Simulation summary

Crystal	Symmetry	Functional	Result	measured
MnMoS4	P-6m2	r2SCAN+rVV10	electron effective mass in the ab plane 1.7 m₀; m_e*[001] 2.2 m₀	-
ScZrPt6	#123	r2SCAN	abs. cross section per particle volume (small sphere in water, 400–700 nm) 6.7 μm²/μm³; abs. cross section per particle volume (small sphere in water, 700–1350 nm) 2.5 μm²/μm³	-
Tl9YTe6	I4/m	r2SCAN+rVV10	average Bader volume of Tl 29.2 Å³; average Bader volume of Y 16.8 Å³; average Bader volume of Te 39.7 Å³	-
NaIO3	#62	r2SCAN	volume per atom 14.8 Å3/atom	volume = 14.94 Å³/atom (diffraction)
Ti3NbO8	Cmc21	r2SCAN+U shifted to the HSE06 gap	refractive index for 589 nm light polarised parallel to the a-axis 1.57; refractive index along the b axis at 589 nm 1.85; index of refraction for c-polarized light (589 nm) 2.00	-
EuCdPb	#186	r2SCAN	europium site moment 6.91 μB; lead site moment -0.04 μB	-
LiSmGe	#189	r2SCAN	Im ε_inter at ħω = 3 eV 13; Im ε_inter at ħω = 5 eV 6.2	-
CaAg3F6	#65	HSE06	largest magnitude of the magnetisation integrated over one Ag-centred atomic sphere 0.55 μB; largest magnitude of the magnetisation integrated over one F-centred atomic sphere 0.10 μB	-
Ca5MgCu	#123	r2SCAN	magnitude of e²qQ/h at the Cu site 14.9 MHz; Cu NQR frequency ν_NQR (highest line) 7.44 MHz	-
YBiO3	#12	r2SCAN	electron mass 2° off the c-axis 0.49 m₀; m_e* along b 0.81 m₀; m_e* at 2° from the (100) plane normal 1.6 m₀	-
KCuVBr5	#15	r2SCAN+U+rVV10	magnetic moment per atom 0.25 Bohr magnetons per atom	-
TaCoNi4	#216	r2SCAN	occupation n_5d per Ta atom 4.1; DOS-weighted average of E − E_F over occupied Ta 5d states -3.13 eV; occupation n_3d per Co atom 7.7; DOS-weighted average of E − E_F over occupied Co 3d states -2.38 eV; occupation n_3d per Ni atom 8.8; DOS-weighted average of E − E_F over occupied Ni 3d states -2.38 eV	-